DFT results

* tetragonal ScNi₂Ag (P4/mmm), Hf on the Sc site (Hf_Sc), substituted fraction x = 1/8: DFT (PBEsol) substitutional energy 0.50 eV
* tetragonal WO₃ (P4/ncc), Co on the W site (Co_W), substituted fraction x = 1/8: DFT (r2SCAN) net spin magnetisation per cell 3 Bohr magnetons, largest atomic spin magnetic moment 0.972 Bohr magnetons
* monoclinic TaSn₃S₆Se₂ (Pm): rVV10 formation energy per atom -0.58 eV atom⁻¹
* Cs2LaAgI6, (10-10) film, about 7 Å thick, with Br for the outermost I: hybrid DFT (HSE06) ionization energy 5.77 eV
* Mg4Au3As (R-3m), Cd substituting for Au (14-fold site), 1 in 12: HSE12s electronic DOS in a window of about ±0.4 eV centered on the Fermi energy 0.249 states/eV per atom
* tetragonal Ca₂AgIn₅ (I4/mmm), neutral In vacancy (V_In) (next to 4 Ca and 8 In), 32-atom supercell, referenced to the pure elements: DFT (PBEsol) E_form 0.98 eV
* Ir2Si (Pnma), (100) surface, 10.5 Å film: DFT (LDA) work function Φ 5.02 eV
* monoclinic Cu₂CdSiSSe₃ (Cm): DFT (r2SCAN) a-axis lattice constant 8.003 angstrom, lattice parameter b 8.029 angstrom, cell length c 6.657 angstrom, crystallographic density D_x 5.171 g/cc, average nearest-neighbour interatomic distance 2.293 angstrom, avg. distance from Si to its 4 NNs 2.264 angstrom
* orthorhombic CaAgBi (Pnma): DFT (PBEsol) calculated electronic band gap 0.00 eV
* tetragonal Ba₂Nb₅O₉ (P4/mmm): PBEsol+DMFT largest long-lived d-shell local moment in the paramagnetic state 0.174 Bohr magnetons, max. d-shell μ_inst 1.551 Bohr magnetons
* 211 MAX phase Ta₂AlC(10-10) slab, slab thickness = 13.3 Å: BEEF-vdW work function Φ 4.41 eV
* La2GaAl7 (P-4m2), neutral La vacancy, 30-atom cell: DFT (r2SCAN) electronic DOS in a window of about ±0.4 eV centered on the Fermi energy 0.386 states/eV per atom
* rhombohedral MoBiF₆ (R-3): mBEEF calculated widest band gap in the vicinity of the Fermi level 2.302 eV, calculated highest occupied to lowest unoccupied eigenvalue gap 2.302 eV
* Bi2Sb4S3Te6 (Cm), sheet, 1 layer: r2SCAN+D3(BJ) cleavage energy 0.30 J/m^2
* triclinic Cd₄Hg₃S₆Se (P1), Sb on the S site (Sb_S) (site 6 of 6), substituted fraction x = 1/12: DFT (r2SCAN) a-axis lattice constant 4.173 angstrom, lattice parameter b 9.564 angstrom, cell length c 10.40 angstrom, average distance from the dopant site to its 4 nearest neighbors 2.736 angstrom, volume change per atom 2.127 %
* rhombohedral MgNi₂In₄ (R-3m), Co on the Ni site (Co_Ni), substituted fraction x = 1/8: DFT (r2SCAN) electronic DOS in a window of about ±0.4 eV centered on the Fermi energy 0.500 states/eV per atom
* tetragonal ordered In₀.₅Al₀.₅Se (I4/mcm): DFT (r2SCAN) a-axis lattice constant 8.254 angstrom, cell length c 6.039 angstrom, crystallographic density D_x 4.839 g/cc, average nearest-neighbour interatomic distance 2.548 angstrom, shortest interatomic contact 2.391 angstrom
* orthorhombic Ni₅Si(010) slab (Cmmm), slab thickness = 5.1 Å: DFT (PBEsol) net magnetic moment μ 0.21 μ_B/atom
* Ta2Mo3 (P4/mmm), (101) surface, 12.5 Å film: optB88-vdW work function Φ 3.60 eV
* hexagonal TaNb₃C₂N₂ (P-6m2), neutral O at an interstitial site (Oᵢ), 32 atoms per supercell: vdW-DF-cx electronic DOS in a window of about ±0.4 eV centered on the Fermi energy 0.357 states/eV per atom
* rhombohedral CdInPS(11-20) slab (R3m), slab thickness = 6.2 Å: hybrid DFT (HSE06) ionization energy 6.02 eV
* trigonal CaMgPt₂Al₂ (P-3m1): DFT (PBEsol) volume 18.6 Å³/atom
* tetragonal Ti₃W₂Zn(110) slab (P4/mmm), slab thickness = 9.0 Å: HSEsol electronic DOS in a window of about ±0.2 eV centered on the Fermi energy 0.866 states/eV per atom
* Mg3Zn5Se4Te4 (Pm), Li substituting for Zn (site 1 of 5), 1 in 10: DFT (LDA) (remark: doubtful: it includes the strain energy of another functional's geometry) substitutional energy -0.43 eV
* B3 ZnO, Pb on the Zn site (Pb_Zn), Pb doping level: 6.25%: hybrid DFT (HSE06) calculated widest band gap in the vicinity of the Fermi level 2.239 eV, calculated highest occupied to lowest unoccupied eigenvalue gap 2.239 eV; vs measured: undoped ZnO (zinc blende, F-43m): band gap 3.27 eV
* monoclinic Ca₃Ni₂Ga₄ (C2/m): DFT (r2SCAN) electronic DOS in a window of about ±0.2 eV centered on the Fermi energy 0.509 states/eV per atom
* β-TaNO (P21/c), (100) surface, 4.9 Å film: hybrid DFT (HSE06) calculated lowest direct band-gap energy E_dir 2.295 eV; vs measured: bulk TaNO (P21/c): smallest direct gap 2.67 eV (powder, optical)
* Au3Zn13 (Amm2), neutral Au-on-Zn antisite (site 4 of 7), 32-atom cell, Au-rich: hybrid DFT (HSE06) (remark: doubtful: it includes the strain energy of another functional's geometry) E_form -0.65 eV
* triclinic Li₂ZnSiSeSTe₂ (P1): PET-MAD-S 1.6+D3(BJ) (machine-learned potential) transverse sound velocity v_t of the polycrystalline aggregate 2.161 km/s, Debye temperature from elastic wave velocities 249.6 K
* Fe2PtNiN (P4/mmm), Co substituting for Fe, 1 in 12: DFT (r2SCAN) a-axis lattice constant 3.848 angstrom, cell length c 3.792 angstrom, average distance from the dopant site to its 2 nearest neighbors 1.895 angstrom, volume change per atom -0.255 %
* monoclinic SrPb₂O₂Cl₂ (C2/m), sheet, layer count 3: r2SCAN+rVV10 average nearest-neighbour interatomic distance 2.455 angstrom, out-of-plane distance between the outermost atoms 16.76 angstrom, average interlayer spacing 6.415 angstrom
* monoclinic Hf₃SnSe₆Te₂ (Cm): HSE06+D3(BJ) electronic DOS in a window of about ±0.4 eV centered on the Fermi energy 0.097 states/eV per atom